DFT results

r2SCAN (on a learned potential's structures, which DFT didn't relax again where its forces were small, with any size correction from that potential's own relaxations) run on ZnIn₂SnO₆ (R3) finished: activation barrier for oxygen vacancy migration in three dimensions = 1.12 eV
r2SCAN run on La₂Ni₃Zn (R3̄m) finished: volume per atom = 17.4 A^3/atom
r2SCAN+rVV10 run on (101̄0) Mg₂Sn₃O₈ surface (P6₃mc) (remark: a learned potential puts a cut that couldn't be used 0.48 J/m² lower) finished: CBM depth below vacuum (semi-local functional) = 4.72 eV, IE (semilocal DFT) = 7.62 eV
r2SCAN run on HfTe5 (Cmcm) finished: theoretical density = 6.37 g/cm^3, energy relative to competing phases = -18 meV per atom, cohesive energy = 3.47 eV atom⁻¹, DOS at the Fermi level = 0.03 per eV per atom; vs experimental value: density = 6.806 g/cm³ (298 K, pycnometry)
r2SCAN run on (112) AgCu₂PTe₄ surface (I4̄2m), slab: large finished: adsorption energy E_ads of H at the r2SCAN level = -0.35 eV
r2SCAN+rVV10 run on ZrGe₂O₆ (P4₂/mnm) finished: volume per atom = 10.4 A^3/atom
r2SCAN run on (010) CrB-type scandium monosilicide surface (remark: on (010), next to Sc and Si) finished: E_ads(dissociated N₂, adjacent fragments, r2SCAN) = -1.96 eV
DD-RSH-CAM with spin-orbit coupling run on AgZn₃InS₅ (C222₁) finished: offset of the lowest direct gap above the band gap calculated with DD-RSH-CAM = 0.00 eV
r2SCAN run on Pt7InSi2 (I4/mmm) finished: G-modulus = 69 GPa, E-modulus = 189 GPa
a search for surface states (r2SCAN+rVV10) run on Ag₂BeSnS₄ (I4̄) (remark: a learned potential puts a cut that couldn't be used 0.17 J/m² lower) finished: theoretical energy depth to which empty surface states extend into the bandgap = 0.00 eV
r2SCAN run on (023) Pd₁₃Si₂ surface (P1̄) finished: surface formation energy = 1.43 J/m2
r2SCAN run on Sc₆ReO₁₂ (R3̄) finished: theoretical density = 5.01 g/cm^3, energy relative to competing phases = 14 meV per atom, cohesive energy = 6.87 eV atom⁻¹
r2SCAN+rVV10 run on Cu₁₆Mg₈Sn₇MoTe₃₂ (I4̄2m) (remark: with spin-orbit coupling) finished: energy relative to competing phases = 56 meV per atom
r2SCAN run on NiAs-type PtPb finished: E_form = -0.30 eV atom⁻¹; vs experimental value: formation enthalpy = -69.39 kJ/mol (high-temperature direct synthesis calorimetry)
PBEsol run on La₄Mg₇Ge₆ (C2/m) finished: theoretical density = 4.89 g/cm^3, energy relative to competing phases = -16 meV per atom, DOS at the Fermi level = 0.49 per eV per atom
r2SCAN+rVV10 run on ZnS (zinc monosulfide) (P6₂22) finished: theoretical density = 4.61 g/cm^3, energy relative to competing phases = 170 meV per atom, cohesive energy = 3.18 eV atom⁻¹; vs experimental value: ZnS (phase not stated): density = 3980 kg/m³ (298 K), cohesive energy = 3.18 eV per atom (printed per chemical bond, four bonds per atom pair)
r2SCAN+rVV10 run on K₂Na₂OBr₂ (I4/mmm) finished: G-modulus = 13 GPa, E-modulus = 34 GPa
r2SCAN+rVV10 run on Bi₇AuGe₈Te₂₀ (Cm) finished: E_form = -0.12 eV atom⁻¹
r2SCAN+DMFT at 600 K, paramagnetic run on HgCrTeO₆ (C2/c), double counting: following, kelvin: 600 finished: maximum persistent local moment μ_loc (one Cartesian component, paramagnetic DMFT) = 1.97 Bohr magnetons, largest instantaneous local magnetic moment along one axis from DMFT = 2.31 Bohr magnetons
HSE06 run on Y15AlZr16O56 (R-3m) finished: theoretical band gap with SOC = 4.23 eV
r2SCAN run on La₃Rh₄P₄ (Immm) finished: E_form = -1.34 eV atom⁻¹
r2SCAN+rVV10 run on β-TiIr (Pm3̄m) finished: largest atom-resolved magnetic moment = 0.46 Bohr magnetons, μ_0M_s = 0.27 T, absolute spin polarisation at the Fermi level = 57 %, ferromagnetic stabilization energy relative to the lowest competing magnetic order = 19 meV per magnetic atom
HSE06 run on Li₃CuO₃ (P4₂/mnm) finished: theoretical E_g (direct) = 3.09 eV
r2SCAN run on (203̄) Mg₈Cd₈Te₃Se₁₂S surface (C2) finished: surface formation energy = 0.43 J/m2
r2SCAN+rVV10 run on half-Heusler titanium nickel stannide finished: bulk elastic modulus = 141 GPa; vs experimental value: bulk modulus = 124.9 GPa
r2SCAN run on ZrNb₅C₅ (C2/m), elements: metals finished: minimum site-exchange energy of two unlike atoms = 0.20 eV
r2SCAN run on ZrPd2Cu (I4/mmm), (111) surface finished: E_vac − E_F = 3.94 eV
HSE06 run on ThTa₂O₇ (C2/m) finished: theoretical E_g (direct) = 4.27 eV
HSE06 run on MgGa₂SiN₄ (I4̄2m) finished: theoretical E_g (direct) = 4.37 eV, theoretical band gap with SOC = 4.18 eV
LDA run on (102) ZrMoSi surface (Pnma) finished: surface formation energy = 2.75 J/m2
r2SCAN run on YMoC2 (Pnma) finished: volume per atom = 13.0 A^3/atom
r2SCAN run on (101) BaZnS₂ surface (Pnma) finished: surface formation energy = 0.48 J/m2